Computed values

1. m-Li₂O₃Zr: the study of doping limits (r²SCAN, against HSE06's band edges) n-type doping limit below the conduction-band bottom 0.42 eV, p-type doping limit above the valence-band top 1.80 eV
2. Al₃FeSi₂ (#60): r²SCAN spin polarisation of the current, negative for the minority spin 0.00 %, lowest plasma frequency of any direction 2.12 eV, highest plasma frequency of any direction 3.62 eV, resistivity times mean free path 26.3 10⁻¹⁶ Ω m², resistivity times mean free path, along the best axis 16.5 10⁻¹⁶ Ω m², resistivity times mean free path, along the worst axis 38.0 10⁻¹⁶ Ω m²
3. In₁₅P₈Sb₈W (#5): r²SCAN+rVV10 bulk modulus 58 GPa
4. triclinic CuO₆V₂: r²SCAN+rVV10 largest atomic moment 0.65 μB, magnetisation 0.00 T, lead of parallel spins over the best other order -10 meV per magnetic atom [expt.: ordered moment 0.7 μB (triclinic, for Cu, 0 K, powder neutron diffraction with NMR extrapolation)]
5. Ag₂O₄Se (#70): the study of doping limits (r²SCAN+rVV10, against HSE06's band edges) n-type doping limit below the conduction-band bottom 0.00 eV
6. Li4Sn3Se8 (R-3m): r²SCAN shear modulus 18 GPa, Young's modulus 46 GPa
7. GaLa₂Ni (#11), B interstitial: r²SCAN binding energy of one added B atom -0.35 eV, volume that one added B atom takes up 11.3 Å³, change of the cell's net moment with one B atom added 0.00 μB
8. Al₂LaSi₂(10-13) surface (#164): r²SCAN work function 4.09 eV
9. HgRu15C64O64 (C2/m): r²SCAN+rVV10 volume 15.6 Å³ per atom
10. Zr3Si (P42/n): PBEsol mean energy of a set of vacancies 2.63 eV
11. Co₃In₂ (#166): r²SCAN (remark: the magnetic order is undecided) largest atomic moment 1.67 μB, magnetisation 0.69 T, size of the spin polarisation at Fermi level 58 %, lead of parallel spins over the best other order 3 meV per magnetic atom
12. Br₄Cl₂K₂Tc (#139): r²SCAN+rVV10 net magnetic moment 0.00 μB per atom
13. Ca₁₆ClF₇N₈ (#2): HSE06 volume 16.0 Å³ per atom
14. Bi₂O₉Si₃(0001) surface (#176): the study of adsorption in HSE06 (starting from r²SCAN's structures) adsorption energy of H by HSE06 0.55 eV
15. Al₁₅O₃₂VZn₈ (#166): r²SCANh (remark: the magnetic order is undecided) net magnetic moment 0.04 μB per atom
16. NaP₃Sn₂ (#36): r²SCAN density 3.61 g/cm³, cohesive energy 3.10 eV/atom
17. Ga₂GeSe (#122): the study of doping limits (r²SCAN+rVV10, against HSE06's band edges) p-type doping limit above the valence-band top 0.12 eV, n-type doping limit below the conduction-band bottom 0.22 eV
18. Ag₂CuPS₄ (#82): r²SCAN shear modulus 14 GPa, Young's modulus 38 GPa
19. Ge₄HfSc(100) surface (#38): r²SCAN surface energy 1.27 J/m²
20. NP₃Sr₆(11-1) surface (#14): r²SCAN (remark: may be polar) surface energy 0.72 J/m²
21. wurtzite AlN (P63mc): r²SCAN density 3.27 g/cm³, cohesive energy 5.82 eV/atom [expt.: density 3.3 g/cm³ (ceramic, AlN > 97%), cohesive energy 5.835 eV per atom (wurtzite)]
22. B₈P₈PdSi₁₅(11-2) surface (#5): r²SCAN surface energy 1.45 J/m²
23. Hf₇O₁₆W (#1): r²SCAN formation energy -3.52 eV per atom
24. RbY2AgS4 (Cmcm): HSE06 calculated least direct gap 2.38 eV, calculated band gap with spin-orbit coupling 2.25 eV
25. BeF₅MnNa (#15): r²SCAN+U largest atomic moment 4.16 μB, magnetisation 0.00 T, lead of parallel spins over the best other order -9 meV per magnetic atom
26. CsHgTe₃Y (#63), temperature: 300, doping: 20: r²SCAN complexity factor with 10²⁰ electrons per cm³ at 300 K 1.5, ratio of the best axis's peak power factor with electrons at 300 K to the worst axis's at that doping 369.0, complexity factor with 10²⁰ holes per cm³ at 300 K 1.3, ratio of the best axis's peak power factor with holes at 300 K to the worst axis's at that doping 17.6
27. CsCuS₄ (#19): r²SCAN+rVV10 shear modulus 12 GPa, Young's modulus 30 GPa
28. Ca₂CuGa (#11): the RPA on formation and cohesion (on r²SCAN's orbitals) formation energy by the RPA -0.26 eV per atom, cohesive energy by the RPA 2.53 eV per atom
29. Ag₂GeHgS₃Se(101) surface (#1): r²SCAN+rVV10 surface energy 0.40 J/m²
30. Ag₂BaTe₂ (#62): r²SCAN formation energy -0.93 eV per atom
31. AsC₂Ti₃ (#194): r²SCAN formation energy -1.01 eV per atom
32. ScAl2B6 (P6/mmm), (10-11) surface: r²SCAN surface energy 1.80 J/m²